ordered Ga0.2Al0.8As0.8P0.2 (I-4m2) by DFT (PBEsol) (remark: doubtful) → CBM effective mass 0.33 m0
Ga2B4As3Sb3 (P3m1) by hybrid DFT (HSE06) (remark: doubtful: it includes the strain energy of another functional's geometry) → formation energy from the elements 0.08 eV/atom
Mn-Pb compound Mn3Pb (P6_3/mmc) by WC → average DOS within approximately ±0.2 eV of the Fermi level 1.029 states/eV per atom, spin polarization ratio near the Fermi energy -45.97 %, maximum local spin moment 3.405 μ_B
Cd3In3P3Se2S (Cm), at 1.5 GPa by hybrid DFT (HSE06) (remark: without LO-TO splitting) → highest phonon wavenumber at q = 0 (without LO–TO splitting) 356 1/cm
Mg6Hf2ZrIn3 (C2/m) by DFT (PBEsol) → B0 72 GPa
GaSbO4 (gallium antimonate) (P2_1/c) by DFT (r2SCAN) → average nearest-neighbor distance at the 6-coordinate Ga site 1.991 Å
Cs2GeCl5Br (I4mm), +0.8% uniaxial strain along [110] by PET-OMat-S (machine-learned potential) → cell volume per atom 34.1 A^3/atom
Na2SnCl6 (P-31m) by hybrid DFT (HSE06) → calculated energy gap 3.79 eV
PdNiF6 (palladium nickel fluoride) (R-3) by r2SCANh → net spin moment 0.25 μ_B/atom; vs experiment: saturation moment per atom = 0.177 μB (LiSbF6 type, 4.2 K, magnetization vs 1/H)
ordered In0.8Al0.2As0.6Sb0.4 (R3m), -0.75% biaxial strain in the (0001) plane by DFT (r2SCAN) → softest optical mode frequency at q = 0 (negative if unstable) 28.59 1/cm
ordered Mg0.375Cd0.625S0.625Te0.375 (P3m1) by DFT (r2SCAN) → CBM effective mass 0.22 m0
Nb-W compound Nb2W (I4/mmm) by rev-vdW-DF2 → average DOS within approximately ±0.2 eV of the Fermi level 0.954 states/eV per atom, ⟨vF⟩ 5.385 10⁵ m/s
Ga6P2As3Sb (P3m1), on the lattice of Al6P2As3Sb by hybrid DFT (HSE06) → calculated smallest valence-to-conduction band gap at the same k-point 0.313 eV
Na2CdI4 (sodium cadmium iodide) (Cmmm) by r2SCAN+D4 → calculated smallest valence-to-conduction band gap at the same k-point 2.938 eV
LaPd2B2C (I4/mmm) by vdW-DF-cx → average DOS within approximately ±0.2 eV of the Fermi level 0.356 states/eV per atom
AgCu2Cl4 (I-4) by DFT (PBEsol) (remark: without LO-TO splitting) → highest phonon wavenumber at q = 0 (without LO–TO splitting) 279 1/cm
NiZnAs (F-43m) by MACE-MPA-0 (machine-learned potential) → softest optical mode frequency at q = 0 (negative if unstable) 152.5 1/cm
InGa3N3As (Cm) by GFN1-xTB (tight binding) (remark: without LO-TO splitting) → highest phonon wavenumber at q = 0 (without LO–TO splitting) 458 1/cm
SrCaCu2As2 (P-3m1) by PBEsol+SOC → average DOS within approximately ±0.2 eV of the Fermi level 0.127 states/eV per atom
CuGa2AsS2 (I-4m2) by rSCAN (remark: doubtful: it includes the strain energy of another functional's geometry) → formation energy from the elements -0.60 eV/atom
MgAt2 (P4_2/nmc) by RS-DDH → calculated energy gap 3.84 eV
BaCu2O2 (I41/amd) by PET-OMat-S (machine-learned potential) → cell volume per atom 17.0 A^3/atom; vs experiment: volume = 16.48 Å³/atom (diffraction)
RbCa2Cl5 (rubidium calcium chloride) (Immm) by LDA (VWN) → calculated energy gap 4.46 eV
Ga5Al3N7As (P3m1) by DFT (PBEsol) → softest optical mode frequency at q = 0 (negative if unstable) 36.05 1/cm